DFT results

1. Sr<sub>2</sub>N (space group R-3m, rhombohedral): r2SCAN+rVV10 (remark: without LO-TO splitting) highest Γ-point phonon frequency 374 cm-1
2. GeSi<sub>7</sub>O<sub>16</sub> (space group P3<sub>1</sub>21, trigonal): r2SCAN meta-GGA (remark: without LO-TO splitting) highest Γ-point phonon frequency 1201 cm-1
3. MgP<sub>4</sub> (space group P2<sub>1</sub>/c, monoclinic): r2SCAN meta-GGA (remark: without LO-TO splitting) highest Γ-point phonon frequency 491 cm-1
4. Ag<sub>2</sub>In<sub>2</sub>SiSe<sub>6</sub> (space group Cc, monoclinic): r2SCAN+rVV10 (remark: without LO-TO splitting) highest Γ-point phonon frequency 458 cm-1
5. Ag2RuF6 (space group C2/m): r2SCAN meta-GGA (remark: has imaginary modes; without LO-TO splitting) highest Γ-point phonon frequency 573 cm-1
6. BaSr<sub>2</sub>SnSe<sub>4</sub> (space group Imma, orthorhombic): r2SCAN+rVV10 (remark: has imaginary modes; without LO-TO splitting) highest Γ-point phonon frequency 160 cm-1
7. SrMgNi(PO<sub>4</sub>)<sub>2</sub> (space group P-1, triclinic): r2SCAN+U (remark: without LO-TO splitting) highest Γ-point phonon frequency 1155 cm-1
8. PrLuSe<sub>3</sub> (space group Cmcm, orthorhombic): r2SCAN+rVV10 (remark: without LO-TO splitting) highest Γ-point phonon frequency 218 cm-1
9. Sr<sub>2</sub>AuRhO<sub>6</sub> (space group C2/m, monoclinic): PBEsol+U (remark: without LO-TO splitting) highest Γ-point phonon frequency 677 cm-1
10. MgCu2-type YFe<sub>2</sub>: r2SCAN meta-GGA (remark: without LO-TO splitting) highest Γ-point phonon frequency 196 cm-1
11. CaVF<sub>4</sub> (space group C2/c, monoclinic): r2SCAN+U (remark: without LO-TO splitting) highest Γ-point phonon frequency 517 cm-1
12. Cu<sub>2</sub>ZrSn<sub>2</sub>S<sub>5</sub> (space group C2/m, monoclinic): r2SCAN meta-GGA (remark: has imaginary modes; without LO-TO splitting) highest Γ-point phonon frequency 330 cm-1
13. Al<sub>3</sub>CrO<sub>6</sub> (space group Pc, monoclinic): r2SCAN+U (remark: without LO-TO splitting) highest Γ-point phonon frequency 778 cm-1
14. HgCdS<sub>2</sub> (space group I-42d, tetragonal): r2SCAN+rVV10 (remark: without LO-TO splitting) highest Γ-point phonon frequency 289 cm-1
15. Ba<sub>7</sub>Nb(BO<sub>3</sub>)<sub>6</sub> (space group R-3, rhombohedral): r2SCAN meta-GGA (remark: without LO-TO splitting) highest Γ-point phonon frequency 1321 cm-1
16. TlMoO2(PO4) (space group Fddd): r2SCAN meta-GGA (remark: without LO-TO splitting) highest Γ-point phonon frequency 1141 cm-1
17. MnP4 (space group Cc): r2SCAN meta-GGA (remark: without LO-TO splitting) highest Γ-point phonon frequency 536 cm-1
18. SrAu2Al2 (space group P4/nmm): r2SCAN meta-GGA (remark: without LO-TO splitting) highest Γ-point phonon frequency 281 cm-1
19. Cu<sub>2</sub>MoO<sub>4</sub>(SeO<sub>3</sub>) (space group P2<sub>1</sub>/c, monoclinic): r2SCAN+rVV10 (remark: without LO-TO splitting) highest Γ-point phonon frequency 943 cm-1
20. Y<sub>6</sub>CrSi<sub>2</sub>S<sub>14</sub> (space group P1, triclinic): r2SCAN meta-GGA (remark: without LO-TO splitting) highest Γ-point phonon frequency 565 cm-1
21. TaMnFeSn (space group F-43m): r2SCAN meta-GGA (remark: without LO-TO splitting) highest Γ-point phonon frequency 235 cm-1
22. Bi<sub>2</sub>Pt<sub>2</sub>O<sub>7</sub> (space group Fd-3m, cubic): r2SCAN meta-GGA (remark: has imaginary modes; without LO-TO splitting) highest Γ-point phonon frequency 651 cm-1
23. Cu<sub>2</sub>MoSe<sub>4</sub> (space group I-42m, tetragonal): r2SCAN+rVV10 (remark: without LO-TO splitting) highest Γ-point phonon frequency 337 cm-1
24. perovskite FeTiO<sub>3</sub>: r2SCAN+U (remark: has imaginary modes; without LO-TO splitting) highest Γ-point phonon frequency 758 cm-1; vs lab value: FeTiO3 (ilmenite, R-3): highest zone-centre phonon 681.7 cm⁻¹ (300 K, Raman spectroscopy)